DFT results

rock-salt CdO; PBE; V/N: 14 Å³ per atom [measured: volume = 12.94 Å³/atom (diffraction)]
AlCuAg (space group P3m1), at 9 GPa; r²SCAN; lowest optical-branch frequency at the BZ center (negative for an imaginary mode): 89.99 cm-1
SnCu3Ag3Sb (space group Pmm2), +1% biaxial strain in the (001) plane; PBE; computed band gap E_g: 0.0 eV
CrPbLiF6 (space group P-31c); PBE+U; highest spin magnetic moment among all atomic sites: 2.910 Bohr magnetons
hcp Zn, +1% uniaxial strain along [0001]; PBE; lowest optical-branch frequency at the BZ center (negative for an imaginary mode): 65.48 cm-1
Ga6AlSb7 (space group Imm2); LDA; electron band mass: 0.02 m_e
Al5P3As2 (space group R3m); PBE; lowest optical-branch frequency at the BZ center (negative for an imaginary mode): 60.27 cm-1
SrTi2SnS6 (space group P4/mmm), at 2 GPa; MS2; computed band gap E_g: 0.0 eV